Calculated properties

trigonal Al3O7Pd2 (P3)
functional: r2SCAN
V/N: 9.7 Å³ per atom

triclinic BaMoO6Sn (P-1)
functional: r2SCAN
V/N: 14.8 Å³ per atom

CsNaSrSi4 (P213)
functional: r2SCAN
V/N: 29.6 Å³ per atom

cubic GaMn2V (Fm-3m)
functional: r2SCAN
V/N: 13.8 Å³ per atom
measured: volume = 14.15 Å³/atom (diffraction)

tetragonal AlGeMn4Sn (P4/nmm)
functional: r2SCAN
V/N: 15.9 Å³ per atom

triclinic BS3SbSe (P-1)
functional: r2SCAN+rVV10
V/N: 23.4 Å³ per atom

cubic Al2BMn3 (P4132)
functional: r2SCAN
V/N: 12.1 Å³ per atom

RbLiCl2 (Cmcm)
functional: PBE0
V/N: 27.2 Å³ per atom

hexagonal Ge3Nb2Zr3 (P63/mcm)
functional: r2SCAN
V/N: 18.6 Å³ per atom

orthorhombic MnO4U (Imma)
functional: r2SCAN+U
V/N: 13.0 Å³ per atom
measured: volume = 13.06 Å³/atom (diffraction)

tetragonal BeO3Zn2 (P42/mnm)
functional: r2SCAN
V/N: 10.3 Å³ per atom

Si14Bi15Se6 (Cm), no spin
functional: r2SCAN+rVV10
V/N: 29.2 Å³ per atom

GeSbBr8 (P-1)
functional: r2SCAN+rVV10
V/N: 34.3 Å³ per atom

NiBe3 (Pm-3m)
functional: r2SCAN
V/N: 8.4 Å³ per atom

orthorhombic Ge3SrW5 (Pmm2)
functional: r2SCAN
V/N: 18.8 Å³ per atom

tetragonal Fr2HgO2 (P42/mnm)
functional: r2SCAN
V/N: 36.3 Å³ per atom

monoclinic B2H8Hg3Te2 (C2)
functional: r2SCANh
V/N: 16.5 Å³ per atom

rhombohedral BaIn2O6Ru (R3)
functional: r2SCAN
V/N: 13.2 Å³ per atom

Mg2SiO4 (Imma)
functional: r2SCAN
V/N: 9.6 Å³ per atom
measured: Mg2SiO4 (Pnma): volume = 10.34 Å³/atom (diffraction)

LuMnO3 (P63cm)
functional: r2SCAN+U
V/N: 12.0 Å³ per atom
measured: volume = 12.04 Å³/atom (diffraction)

cubic H6PSi3 (I213)
functional: r2SCAN
V/N: 45.1 Å³ per atom

tetragonal GaOSr (P4/nmm)
functional: r2SCAN
V/N: 18.0 Å³ per atom

SrTa3O6 (Immm)
functional: r2SCANh
V/N: 12.4 Å³ per atom

CoSnNbO6 (P21212)
functional: r2SCAN+U+rVV10
V/N: 10.6 Å³ per atom

tetragonal Al4Ir5Mn3 (P4mm)
functional: r2SCAN
V/N: 13.7 Å³ per atom

tetragonal NiSi2Tc (P4/mmm)
functional: r2SCAN
V/N: 12.0 Å³ per atom

triclinic Mo2O5Zr (P-1)
functional: r2SCAN
V/N: 11.6 Å³ per atom

orthorhombic Ba2Sc2Se5 (Cmc21)
functional: r2SCAN
V/N: 28.6 Å³ per atom

rhombohedral AlCu2FeO4 (R-3m)
functional: r2SCAN+U
V/N: 10.7 Å³ per atom

hexagonal Ba2NiO6Th (P63/mmc)
functional: r2SCAN
V/N: 15.3 Å³ per atom

orthorhombic Mn8Si (Cmcm)
functional: r2SCAN
V/N: 12.9 Å³ per atom

monoclinic B3Ni5 (C2)
functional: r2SCAN
V/N: 8.4 Å³ per atom